{"compound": "Au5Rb", "space_group": "No. 191", "system": "lattice fixed to that of KAu5", "method": "DFT (r2SCAN)", "theoretical band gap [eV]": 0.0}
{"compound": "RhCo", "space_group": "R-3m", "method": "DFT-LDA", "remark": "not the ground state", "net moment [μB per atom]": 0.7}
{"compound": "Cu2GeTe3", "space_group": "No. 44", "method": "DFT (PBEsol)", "density of states within about 0.2 eV of the Fermi level [states/eV per atom]": 0.178}
{"compound": "Ag6CSe", "space_group": "No. 187", "method": "AM05", "energy of formation [eV per atom]": 0.7}
{"compound": "As2Cd2O7", "space_group": "No. 12", "system": "lattice fixed to that of Cu2As2O7", "method": "hybrid DFT (HSE06)", "theoretical band gap [eV]": 2.9}
{"compound": "Ba3Nb2O9Sr", "space_group": "No. 194", "system": "at 4 gigapascals", "method": "DFT (PBE)", "remark": "doubtful", "mean electron mass [electron masses]": 1.45}
{"compound": "InGaN2", "space_group": "P3m1", "system": "+2.4% shear strain between [0001] and [1-100]", "method": "HSE06@PBE", "theoretical smallest direct gap [eV]": 1.328, "experiment": "In0.5Ga0.5N (alloy, wurtzite, P63mc): band gap 1.75 eV (film, 295 K, optical absorption)"}
{"compound": "CdO2Zn", "space_group": "No. 166", "method": "MACE-MPA-0 (machine-learned potential)", "volume [Å³ per atom]": 12}